body-centered tetragonal NbO2 (I41/a): calculated and measured properties

Density: calculated: r²SCAN+rVV10 5.92 g/cm³; r²SCANh 5.92 g/cm³; DFT (r2SCAN) 5.88 g/cm³; hybrid DFT (HSE06) 5.94 g/cm³ | experiment: 5.9 g/cm³ (X-ray); 5980 kg/m³, or 5.98 g/cm³
C13: calculated: vdW-DF2 140 GPa; r²SCAN+D4 178 GPa; r²SCAN+rVV10 182 GPa; hybrid DFT (HSE06) 176 GPa; revPBE+D3 166 GPa; HSE06+D3 190 GPa; DFT (PBE) 158 GPa; MACE-MPA-0 (machine-learned potential) 166.1 GPa; PBE0 176 GPa; DFT-LDA 194 GPa; DFT (r2SCAN) 176 GPa; BLYP 142 GPa; revPBE 143 GPa; DFT (PBEsol) 181.8 GPa | experiment: 171 GPa (low-temperature phase (distorted rutile), at low temperature)
Shear modulus: calculated: PBE0 101 GPa; HSEsol 101 GPa; DFT-LDA 82.7 GPa; B3LYP 98.9 GPa; DFT (r2SCAN) 91 GPa; r²SCAN+D3 91.4 GPa; PBE+D3 82.8 GPa; DFT (PBE) 82 GPa; DFT (PBEsol) 84.63 GPa; MACE-MPA-0 (machine-learned potential) 68.31 GPa; r²SCANh 97.7 GPa; BEEF-vdW 81.1 GPa; hybrid DFT (HSE06) 99.71 GPa; revPBE+D3 80.7 GPa | experiment: 97.7 GPa (tetragonal, 298 K, Hill average from single-crystal constants, ultrasonic pulse); 97.19 GPa (tetragonal, 296 K, Hill average from single-crystal constants, ultrasonic pulse)
C44: calculated: PBE0 95.7 GPa; DFT (PBE) 84 GPa; DFT (PBEsol) 84.5 GPa; r²SCAN+D4 91.8 GPa; PBE+D3 84 GPa; HSEsol 95 GPa; DFT (r2SCAN) 91.8 GPa; revPBE 82.7 GPa; revTPSS 82.4 GPa; DFT-LDA 87 GPa; revPBE+D3 83.3 GPa; PET-OMat-S (machine-learned potential) 79.99 GPa; MACE-MPA-0 (machine-learned potential) 70.87 GPa; hybrid DFT (HSE06) 95.34 GPa | experiment: 94 GPa (low-temperature phase (distorted rutile), at low temperature)
Lattice constant c: calculated: revPBE+D3 6.012 Å; hybrid DFT (HSE06) 5.938 Å; BEEF-vdW 6.066 Å; optB88-vdW 6.043 Å; DFT (PBEsol) 5.993 Å; rev-vdW-DF2 6.028 Å; r²SCANh 5.958 Å; DFT-LDA 5.965 Å; optB86b-vdW 6.023 Å; PBE+D3 6.018 Å; DFT (PBE) 6.044 Å; rVV10 6.095 Å; AM05 5.987 Å; PBE0 5.938 Å | experiment: 5.97 Å (tetragonal); 5.99 Å (powder neutron diffraction)
Electron mass: calculated: WC 3.489 m_e; DFT (r2SCAN) 3 m_e; optPBE-vdW 3.438 m_e; r²SCAN+D3(BJ) 4.985 m_e | experiment: 13 m_e